Simulation summary

Compound  Space group  Functional  Volume per atom [Å^3/atom]  experiment
ilmenite NaSbO3  No. 148  LAK  13  volume = 12.92 Å³/atom (diffraction)
ordered W0.5Mo0.5S2  No. 164  optB88-vdW  18  -
TiSiO4  No. 3  rigid-ion Morse (force field)  16  -
InGa2As2Sb  No. 156  MACE-MPA-0 (machine-learned potential)  28  -